DFT results

Crystal; Symmetry; System; Theory; Remark; Result; experimental value
cubic Ca2PdRh; Fm-3m, no. 225; -; HSE; without LO-TO splitting; highest zone-center phonon frequency 219 cm-1; -
cubic AlN (aluminum nitride); F-43m, no. 216; uniaxially strained by -2% along [110]; optB88-vdW; -; volume 10.5 Å³/atom; unstrained AlN (P63mc): volume 10.43 Å³/atom (diffraction)
Zr4N; Cmmm; -; DFT-LDA; -; density of states within about 0.2 eV of the Fermi level 0.758 states/eV per atom; -
trigonal LiNaAg2Se2; P-3m1, no. 164; -; MS-PBEl; -; formation energy -0.58 eV/atom; -
HfTiGe4; Amm2; +1.2% biaxial strain in the (001) plane; r²SCAN; -; volume 17.2 Å³/atom; -
tetragonal Sc3RuAg2; P4/mmm, no. 123; uniaxially strained by +2% along [001], zero transverse strain; PET-OMat-S (machine-learned potential); -; lowest optical phonon at the zone centre (negative if imaginary) 71.10 cm⁻¹; -
ZnAgGaSe2S; P1; -; PET-OMat-S (machine-learned potential); -; "shear modulus (Hill average) 21.63 GPa; Young's modulus (Hill average) 57.26 GPa; Poisson's ratio (Hill average) 0.323; longitudinal speed of sound in a polycrystal 4.062 km/s; transverse speed of sound in a polycrystal 2.075 km/s; elastic Debye temperature 240.5 K"; -
cubic ordered Mg0.75Hg0.25Te; P-43m, no. 215; -; PET-OMat-S (machine-learned potential); without LO-TO splitting; highest zone-center phonon frequency 254 cm-1; -
orthorhombic La3Bi2S; Immm, no. 71; -; GGA-PBEsol; -; elastic Debye temperature 214.9 K; -
cubic lithium antimonide; -; shear strain of +2.4% between the [110] and [001] directions; RS-DDH; -; calculated band gap 1.18 eV; unstrained Li3Sb (β, Fm-3m): band gap 1.25 eV
monoclinic BaSr3Ag4P2As2; Cm, no. 8; -; r²SCAN; -; mean electron effective mass 0.05 m_e; -
trigonal ZnGa2GeO6; P-3m1, no. 164; -; rVV10; -; "shear modulus (Hill average) 42.81 GPa; Young's modulus (Hill average) 110.1 GPa; elastic constant C11 234.4 GPa; elastic constant C12 106.3 GPa; elastic constant C13 40.81 GPa; elastic constant C33 76.97 GPa"; -